When Li2CO3 (C2/c) is measured, the volume is 9.74 Å³/atom (diffraction).
Q: What does DFT (r2SCAN) give for zabuyelite (Li2CO3) [C2/c]?
A: The V/N is 9.6 A^3/atom.

In experiments on V4O7 (P-1), the volume is 9.82 Å³/atom (diffraction).
Task: estimate the r²SCAN0 result for V4O7 [P-1].
Answer: V/N 10.0 A^3/atom

Experiment gives Mn2VGa (Fm-3m) a volume of 14.15 Å³/atom (diffraction).
Q: What does HSE06+D3 give for L21 Mn2VGa?
A: The V/N is 14.2 A^3/atom.

Q: What does PBE+D3 give for 1T-ZrSe2 [P-3m1]?
A: The V/N is 24.3 A^3/atom.

Experiment gives PbBi2S4 (Pnma) a volume of 25.19 Å³/atom (diffraction).
Task: estimate the revPBE+D3 result for orthorhombic PbBi2S4 [Pnma].
Answer: V/N 24.1 A^3/atom

When Sr3Cu2Sc2O5S2 (I4/mmm) is measured, the volume is 15.42 Å³/atom (diffraction).
Q: What does rVV10 give for tetragonal Sr3Cu2Sc2O5S2 [I4/mmm]?
A: The V/N is 15.8 A^3/atom.

As measured, ZnS (P63mc) has a volume of 19.81 Å³/atom (diffraction).
Q: What does DFT (r2SCAN) give for wurtzite zinc sulfide [P6_3mc]?
A: The V/N is 19.6 A^3/atom.

As measured, FeCl2 (R-3m) has a volume of 21.91 Å³/atom (diffraction).
Q: What does BLYP give for lawrencite (ferrous chloride) (remark: it relaxed far from the starting structure)?
A: The V/N is 39.7 A^3/atom.

Q: What does vdW-DF3-opt2 give for tetragonal ScAg2 [I4/mmm]?
A: The V/N is 18.4 A^3/atom.

As measured, FeOCl (Pmmn) has a volume of 16.47 Å³/atom (diffraction).
Task: estimate the r²SCANh result for FeOCl [Pmmn].
Answer: V/N 16.9 A^3/atom

In experiments on RbBO2 (R-3c), the volume is 16.12 Å³/atom (293 K, diffraction).
Q: What does DFT (PBE) give for RbBO2 [R-3c]?
A: The V/N is 17.1 A^3/atom.

In the lab, Li2ZnSnSe4 (Pc) shows a volume of 24.45 Å³/atom (296 K, diffraction).
Task: estimate the RPBE result for Li2ZnSnSe4 [Pc].
Answer: V/N 26.8 A^3/atom

Experimentally, YCrO4 (I41/amd) has a volume of 13.17 Å³/atom (diffraction).
Q: What does DFT (r2SCAN) give for tetragonal YCrO4 (yttrium chromate(V)) [I4_1/amd]?
A: The V/N is 13.2 A^3/atom.

In the lab, Ba4Au3Ge20 (Pm-3n) shows a volume of 23.32 Å³/atom (diffraction).
Q: What does DFT (PBE) give for clathrate-I Ba4Au3Ge20?
A: The V/N is 24.4 A^3/atom.

In the lab, Sr2SnSe5 (P21212) shows a volume of 26.77 Å³/atom (293 K, diffraction).
Q: What does revPBE+D3 give for Sr2SnSe5 [P21212]?
A: The V/N is 26.0 A^3/atom.

Experiment gives BaLa2ZnO5 (I4/mcm) a volume of 15.37 Å³/atom (diffraction).
Task: estimate the r²SCAN+rVV10 result for tetragonal BaLa2ZnO5 [I4/mcm].
Answer: V/N 15.2 A^3/atom

Measurements on Tl3PS4 (Pnma) find a volume of 26.53 Å³/atom (diffraction).
Q: What does r²SCAN+D4 give for orthorhombic Tl3PS4 (thallium tetrathiophosphate) [Pnma]?
A: The V/N is 27.3 A^3/atom.

Task: estimate the r²SCAN+D4 result for rhombohedral LuCo3 [R-3m].
Answer: V/N 13.9 A^3/atom

As measured, BiSI (Pnma) has a volume of 29.62 Å³/atom (diffraction).
Task: estimate the r²SCAN+rVV10 result for demicheleite-(I) (bismuth sulfoiodide).
Answer: V/N 30.9 A^3/atom

Experiment gives Ba2BiInS5 (Cmc21) a volume of 27.36 Å³/atom (293 K, diffraction).
Task: estimate the hybrid DFT (HSE06) result for orthorhombic Ba2BiInS5 [Cmc2_1].
Answer: V/N 27.6 A^3/atom

Experimentally, Co3Al2Si3O12 (Ia-3d) has a volume of 9.41 Å³/atom (diffraction).
Q: What does vdW-DF2 give for Co3Al2Si3O12 garnet?
A: The V/N is 10.1 A^3/atom.

As measured, Co2SiO4 (Pnma) has a volume of 10.54 Å³/atom (diffraction).
Task: estimate the PBE+D3 result for Co2SiO4 [Pnma] (remark: D3 may have made this false).
Answer: V/N 10.4 A^3/atom

Experiment gives CsErZnSe3 (Cmcm) a volume of 29.45 Å³/atom (153 K, diffraction).
Q: What does BLYP give for orthorhombic CsErZnSe3 [Cmcm]?
A: The V/N is 33.1 A^3/atom.

In experiments on TlTaS3 (Pnma), the volume is 22.97 Å³/atom (diffraction).
Q: What does DFT (PBE) give for orthorhombic TlTaS3 [Pnma]?
A: The V/N is 24.5 A^3/atom.

Q: What does PBE0 give for Cr3Si-type triniobium aluminide?
A: The V/N is 17.1 A^3/atom.

When Pt5Se4 (P21/c) is measured, the volume is 18.35 Å³/atom (diffraction).
Task: estimate the PET-OMat (a learned potential that was trained on PBE), at its own relaxed structure and not DFT's result for luberoite (Pt5Se4).
Answer: V/N 19.1 A^3/atom

Measurements on Nd3Ni13B2 (P6/mmm) find a volume of 13.14 Å³/atom (diffraction).
Q: What does B3LYP give for hexagonal Nd3Ni13B2 [P6/mmm]?
A: The V/N is 13.7 A^3/atom.

As measured, Ni3V2O8 (Cmce) has a volume of 10.70 Å³/atom (299 K, diffraction).
Task: estimate the DFT-LDA result for kagome-staircase nickel orthovanadate.
Answer: V/N 9.9 A^3/atom

When Cs2HgCl4 (Pnma) is measured, the volume is 35.14 Å³/atom (diffraction).
Q: What does DFT (PBEsol) give for orthorhombic Cs2HgCl4 (cesium tetrachloromercurate) [Pnma]?
A: The V/N is 35.6 A^3/atom.

Experimentally, PbBrF (P4/nmm) has a volume of 22.10 Å³/atom (diffraction).
Q: What does OFR2 give for matlockite-type lead fluorobromide?
A: The V/N is 21.7 A^3/atom.

Task: estimate the DFT (r2SCAN) result for B20 PtAl [P213].
Answer: V/N 14.6 A^3/atom

When AuGa2 (Fm-3m) is measured, the volume is 18.57 Å³/atom (diffraction).
Q: What does vdW-DF2 give for AuGa2 [Fm-3m]?
A: The V/N is 24.2 A^3/atom.